DFT results

cubic Pt$_{3}$Ga$_{7}$ (Im$\bar{3}$m)
functional: r2SCAN meta-GGA
ΔH$_{f}$: -0.56 eV atom⁻¹

GeSiO2S2 (C2)
functional: DFT (PBEsol)
ΔH$_{f}$: -1.34 eV atom⁻¹

orthorhombic Hf$_{3}$CN$_{2}$ (Cmmm)
functional: PET-OMat-S (machine-learned potential)
ΔH$_{f}$: -1.59 eV atom⁻¹

cubic Mg$_{3}$Sb$_{2}$P$_{4}$ (P$\bar{4}$3m)
functional: DFT (PBEsol)
ΔH$_{f}$: -0.09 eV atom⁻¹

Cr3AlB4 (Pmmm)
functional: DFT (PBEsol)
ΔH$_{f}$: -0.49 eV atom⁻¹

monoclinic GaB$_{7}$N$_{6}$P$_{2}$ (Cm)
functional: PBE+D3(BJ)
ΔH$_{f}$: -0.43 eV atom⁻¹

tetragonal LaLiOS (P4/nmm)
functional: DFT (PBEsol)
ΔH$_{f}$: -2.53 eV atom⁻¹

tetragonal Ni$_{9}$Pt$_{2}$Mn (P4/mmm)
functional: DFT-LDA
remark: doubtful: it includes the strain energy of another functional's geometry
ΔH$_{f}$: 0.01 eV atom⁻¹

cubic TaAl$_{2}$ (Fm$\bar{3}$m)
functional: DFT (PBE)
ΔH$_{f}$: 0.56 eV atom⁻¹

tetragonal HfZr$_{3}$Si$_{4}$Se$_{4}$ (I4mm)
functional: MACE-MPA-0 (machine-learned potential)
remark: doubtful: it relaxed to a cell whose proportions differ from the given one's by over 8%
ΔH$_{f}$: -1.07 eV atom⁻¹

trigonal AuCuPdSn (P3m1)
functional: r2SCAN meta-GGA
remark: doubtful: it includes the strain energy of another functional's geometry
ΔH$_{f}$: -0.02 eV atom⁻¹

cubic ScTe (scandium monotelluride) (Fm$\bar{3}$m)
functional: DFT (PBEsol)
ΔH$_{f}$: -1.16 eV atom⁻¹

monoclinic ZrMoSi$_{4}$ (P2)
functional: DFT (PBEsol)
remark: doubtful: it includes the strain energy of another functional's geometry
ΔH$_{f}$: -0.58 eV atom⁻¹

TaVSe5 (I4mm)
functional: DFT (PBE)
ΔH$_{f}$: -0.23 eV atom⁻¹

monoclinic SnGe$_{3}$Se$_{2}$Te$_{2}$ (Pm)
functional: MACE-MPA-0 (machine-learned potential)
remark: doubtful: it includes the strain energy of another functional's geometry
ΔH$_{f}$: -0.19 eV atom⁻¹

monoclinic Al$_{2}$B$_{4}$N$_{5}$P (Cm)
functional: DFT (PBE)
remark: doubtful: it includes the strain energy of another functional's geometry
ΔH$_{f}$: -0.66 eV atom⁻¹

TaGeSi (I4mm)
functional: DFT (PBE)
ΔH$_{f}$: -0.27 eV atom⁻¹

BP (Fmm2)
functional: r2SCAN+rVV10
ΔH$_{f}$: -0.06 eV atom⁻¹
measured: BP (cubic, F-43m): formation enthalpy = -115.5 kJ/mol, or -0.5985 eV/atom (298 K)

B11 ZrAg (P4/nmm)
functional: DFT (PBEsol)
ΔH$_{f}$: -0.16 eV atom⁻¹

Ti2SiGe (Pmmm)
functional: r2SCAN meta-GGA
ΔH$_{f}$: -0.49 eV atom⁻¹

tetragonal Ti$_{6}$GaAlC$_{2}$ (P4/mmm)
functional: DFT (PBEsol)
ΔH$_{f}$: -0.66 eV atom⁻¹

orthorhombic CaAgPO$_{4}$ (Cmcm)
functional: MACE-MPA-0+D3(BJ) (machine-learned potential)
ΔH$_{f}$: -2.40 eV atom⁻¹

Cu2SeTe (P-6m2)
functional: r2SCAN meta-GGA
ΔH$_{f}$: -0.03 eV atom⁻¹

cubic Si$_{3}$P$_{4}$ (I$\bar{4}$3d)
functional: PET-MAD-S 1.6 (machine-learned potential)
ΔH$_{f}$: 0.02 eV atom⁻¹

trigonal Y$_{2}$Sc$_{3}$AlN$_{6}$ (P3m1)
functional: r2SCAN meta-GGA
remark: doubtful: it includes the strain energy of another functional's geometry
ΔH$_{f}$: -1.91 eV atom⁻¹

monoclinic CSi$_{2}$ (Cm)
functional: DFT (PBEsol)
ΔH$_{f}$: 0.22 eV atom⁻¹

rhombohedral CaHfH$_{6}$ (R$\bar{3}$m)
functional: DFT (PBE)
ΔH$_{f}$: -0.29 eV atom⁻¹

CsCl-type TiFe
functional: DFT (PBEsol)
ΔH$_{f}$: -0.48 eV atom⁻¹
measured: formation enthalpy = -45 kJ/mol, or -0.233 eV per atom (at 298 K, by solution calorimetry)

monoclinic Y$_{2}$AuNiO$_{6}$ (P2$_{1}$/c)
functional: PBE+U
ΔH$_{f}$: -2.35 eV atom⁻¹

monoclinic Sc$_{3}$In$_{2}$Al$_{3}$N$_{8}$ (C2/m), 33% unlike-species pairs, C2/m ordering
functional: DFT (PBEsol)
ΔH$_{f}$: -1.13 eV atom⁻¹

orthorhombic WGeO$_{4}$ (Cmmm)
functional: DFT (PBEsol)
ΔH$_{f}$: -1.82 eV atom⁻¹

triclinic TaNbS$_{5}$ (P1)
functional: DFT (PBEsol)
ΔH$_{f}$: -0.76 eV atom⁻¹